How well do first-principles methods describe Fe3RhN (Pm-3m)?

Net moment
- calculated, PBEsol: 1.592 μB/atom
- calculated, HSEsol: 1.966 μB/atom
- calculated, LDA: 1.239 μB/atom
- calculated, RPBE: 1.859 μB/atom
- calculated, WC: 1.384 μB/atom
- calculated, r2SCAN: 1.918 μB/atom
- calculated, HSE03: 2 μB/atom
- calculated, PBE: 1.431 μB/atom
- measured: 1.66 μB/atom (from the saturation magnetisation)